[MS2] TlPbGaF6 (P3): volume = 16.0 Å³ per atom
[PET-MAD-S 1.6 (machine-learned potential)] Ti5AgAl4 (P4/mmm): volume = 16.2 Å³ per atom
[HSE06] In2B5Sb7 (R3m): volume = 21.8 Å³ per atom
[r²SCAN+rVV10] MoNiCu2 (P4mm): volume = 12.1 Å³ per atom
[r²SCAN] AuInTe2 (R3m): volume = 34.1 Å³ per atom
[BEEF-vdW] Ir2Al3 (I4/mmm): volume = 14.2 Å³ per atom
[BEEF-vdW] Cd3ZnS3Te (P3m1), (0001) in-plane biaxial strain of -3%: volume = 26.4 Å³ per atom
[HSE06] MnPt2 (Immm) (remark: not the ground state): volume = 15.4 Å³ per atom
[r²SCAN] Ti3Sb (Pm-3m): volume = 17.8 Å³ per atom [experiment: Ti3Sb (Pm-3n): volume = 17.76 Å³/atom (diffraction)]
[HSE06] CaYTiPt2 (I-4m2): volume = 22.9 Å³ per atom
[r²SCAN+rVV10] NaO3 (P21), -1% uniaxial strain parallel to [001]: volume = 12.6 Å³ per atom [experiment: unstrained NaO3 (Imm2): volume = 13.33 Å³/atom (diffraction)]
[PBEsol] SrPbCl4 (R-3m), superlattice with 2/2 periodicity: volume = 27.6 Å³ per atom